We ran MACE-MPA-0 (machine-learned potential) on trigonal AuB2C2Li (P-3m1, no. 164) (remark: doubtful: it relaxed to a cell whose proportions differ from the given one's by over 8%) and found that its average volume per atom is 13.9 Å³ per atom.
When monoclinic Mo3N8Ta4W (C2/m, no. 12) (+0.75% biaxial strain parallel to (010)) is calculated with r²SCAN, the average volume per atom is 10.5 Å³ per atom.
We ran EAM (force field) on WMo (Pmm2) (-2.4% uniaxial strain along [010]) and found that its average volume per atom is 15.7 Å³ per atom.
We ran optB88-vdW on hexagonal MoTe4V (P-6m2, no. 187) and found that its average volume per atom is 26.8 Å³ per atom.
We ran r²SCAN on rhombohedral calcium carbodiimide (CaCN2) (R-3m, no. 166) and found that its average volume per atom is 14.6 Å³ per atom. As measured, it has a volume of 14.54 Å³/atom (diffraction).
When LaB6 (Pm-3m) (at 2 GPa) is calculated with PBEsol, the average volume per atom is 10.0 Å³ per atom. When LaB6 (Pm-3m) at ambient pressure is measured, the volume is 10.26 Å³/atom (diffraction).
When tetragonal GeSi3 (P-4m2, no. 115) is calculated with MACE-MPA-0 (machine-learned potential), the average volume per atom is 21.1 Å³ per atom.
When wurtzite magnesium telluride is calculated with PBE+SOC, the average volume per atom is 34.5 Å³ per atom. Experimentally, it has a volume of 33.00 Å³/atom (diffraction).
We ran r²SCAN on orthorhombic AlCu3 (Pmmn, no. 59) (-2% biaxial strain parallel to (001)) and found that its average volume per atom is 11.8 Å³ per atom.
We ran PBEsol on trigonal Cs2I6TiW (P-3m1, no. 164) and found that its average volume per atom is 35.8 Å³ per atom.
We ran MACE-MPA-0 (machine-learned potential) on orthorhombic O2SZn3 (Imm2, no. 44) and found that its average volume per atom is 14.4 Å³ per atom.
We ran PBEsol on cubic BePPr3Se4 (P-43m, no. 215) and found that its average volume per atom is 26.4 Å³ per atom.
We ran rev-vdW-DF2 on trigonal palladium thiophosphate (Pd3P2S8) (P-3m1, no. 164) (-1.5% axial strain in the [1-100] direction) and found that its average volume per atom is 22.6 Å³ per atom. Measurements on unstrained Pd3P2S8 (P-3m1) find a volume of 22.54 Å³/atom (diffraction).
We ran PET-OMat-S (machine-learned potential) on orthorhombic Cs2LiS4V (Fddd, no. 70) and found that its average volume per atom is 32.3 Å³ per atom. As measured, Cs2LiS4V (Fddd) has a volume of 29.98 Å³/atom (diffraction).
When orthorhombic Ag2La (Imma, no. 74) (+3% biaxial strain parallel to (010)) is calculated with r²SCAN, the average volume per atom is 24.8 Å³ per atom.
When orthorhombic zinc tin diphosphide (ZnSnP2) (Aem2, no. 39) is calculated with LDA, the average volume per atom is 21.8 Å³ per atom.
When rhombohedral Al5P3Sb2 (R3m, no. 160) is calculated with PET-MAD-S 1.6+D3(BJ) (machine-learned potential), the average volume per atom is 23.5 Å³ per atom.
When PdAs2O6 (P-31m) is calculated with PBEsol, the average volume per atom is 10.5 Å³ per atom.
When rhombohedral Ge2Si3 (R-3m, no. 166) (+1.5% biaxial strain parallel to (11-20)) is calculated with LDA, the average volume per atom is 20.9 Å³ per atom.
When tetragonal O6RuSnSr2 (I4/m, no. 87) (+0.8% axial strain in the [001] direction) is calculated with SevenNet-0 (machine-learned potential), the average volume per atom is 13.3 Å³ per atom.
We ran LDA on trigonal AsGaIn2N2 (P3m1, no. 156) and found that its average volume per atom is 17.3 Å³ per atom.
When monoclinic Cd4MgO8Zn3 (Pm, no. 6) (-2.4% axial strain in the [001] direction) is calculated with PBEsol, the average volume per atom is 13.8 Å³ per atom.
When Nb6AsP5 (Cm) (+1% uniaxial strain along [001]) is calculated with PBE, the average volume per atom is 16.3 Å³ per atom.
We ran SevenNet-l3i5 (machine-learned potential) on tetragonal CoNi2Si6 (I4/mmm, no. 139) (-1% biaxial strain parallel to (110)) and found that its average volume per atom is 13.1 Å³ per atom.
When tetragonal AgAl3 (P4/mmm, no. 123) is calculated with r²SCAN, the average volume per atom is 16.2 Å³ per atom.
When tetragonal MnO2PrS (P4/mmm, no. 123) is calculated with PBE, the average volume per atom is 14.5 Å³ per atom.
When HfGe3O8 (Cm) is calculated with PBEsol, the average volume per atom is 11.9 Å³ per atom.
When orthorhombic NiPtSi2 (Pmc2_1, no. 26) (-2.4% axial strain in the [010] direction) is calculated with PET-OMAD-S (machine-learned potential), the average volume per atom is 13.2 Å³ per atom.
When In3GaN3As (Pm) (-3.6% uniaxial strain along [100]) is calculated with r²SCAN, the average volume per atom is 16.9 Å³ per atom.
When In2GaAlAs4 (Pm) is calculated with PBE, the average volume per atom is 26.5 Å³ per atom.
When rhombohedral BiGaSe2Te (R3m, no. 160) is calculated with LDA, the average volume per atom is 25.1 Å³ per atom.
When rhombohedral BiLi4Nb2O12Ta (R3, no. 146) is calculated with SevenNet-l3i5 (machine-learned potential), the average volume per atom is 11.3 Å³ per atom.